crystal; space group; system; functional; remark; result; experimental value
ZrSiTe (zirconium silicon telluride); -; 2D sheet, +3% uniaxial strain along a shortest lattice vector; LDA; -; lowest optical phonon at the zone centre (negative if imaginary) 65.39 cm⁻¹; -
HfSbTe4; C2/m; -; r2SCAN+D3(BJ); -; mean distance from the Te site to its 3 nearest neighbours 2.941 Å; -
ordered Sn0.45Ge0.15Si0.4; C2, No. 5; -; HSE06; -; theoretical band gap 0.4 eV; -
NiPtTe10; C2/m, No. 12; -2% biaxial strain in the (001) plane; SevenNet-l3i5 (machine-learned potential); -; "energy relative to the unstrained cell 3.322 meV/atom; mean in-plane stress, positive in tension -0.917 GPa"; -
ordered AlP0.8Sb0.2; R3m, No. 160; +1.5% uniaxial strain along [0001]; PET-OMat-S (machine-learned potential); -; "energy relative to the unstrained cell 2.172 meV/atom; uniaxial stress, positive in tension 2.023 GPa"; -
CaIn2GeCl6; R3, No. 146; -; LDA; doubtful; electron effective mass 0.85 m_e; -
RhNi2Cu2Al5; P4mm, No. 99; +0.5% biaxial strain in the (001) plane; r2SCAN; -; volume 13 Å³/atom; -
Pd3Co; P6_3/mmc, No. 194; +0.75% biaxial strain in the (0001) plane; mBEEF; -; magnetic moment 0.8 μB/atom; unstrained Pd3Co (alloy, Fm-3m): saturation moment per atom 0.85 μB (magnetic induction)
SrMnSb2; P4/nmm; -; TPSS; -; largest spin moment on one atom 3.819 μB; SrMnSb2 (orthorhombic Pnma): ordered moment 3.8 μB (for Mn, neutron diffraction)
Sn7Si2C; R3m; -; PBEsol; -; density of states within about 0.2 eV of the Fermi level 0.300 states/eV per atom; -
SrSn2NiF8; P2/m, No. 10; on the lattice of SrCo2NiF8; SOGGA; -; "hole mass (harmonic mean over directions) 1.448 m_e; largest spin moment on one atom 1.599 μB"; -
ZnTe (zinc telluride); P6_422, No. 181; -2.4% biaxial strain in the (11-20) plane; HSE06; -; "lattice constant a 4.257 Å; lattice constant c 9.492 Å; density 6.319 g/cm³; mean distance to the nearest neighbour 2.661 Å; shortest distance from Te to its first shell of neighbours 2.657 Å; longest distance from Te to its first shell of neighbours 2.691 Å"; unstrained ZnTe (F-43m): density 5.636 g/cm³ (300 K)
YLuO3; Pnma; +3% biaxial strain in the (100) plane, other dimensions held; r2SCAN; -; electron effective mass 0.44 m_e; -
B11 TiAu; P4/nmm; -3% biaxial strain in the (110) plane; r2SCAN; -; volume 16 Å³/atom; unstrained TiAu (Pm-3m): volume 17.23 Å³/atom (diffraction)
CuTa2O6 (copper(II) tantalate); Cmmm, No. 65; -; rMS-RPBEl; -; largest spin moment on one atom 0.682 μB; -
SrCuF4; Cmcm, No. 63; -; r2SCAN; -; volume 14 Å³/atom; SrCuF4 (I4/mcm): volume 14.16 Å³/atom (diffraction)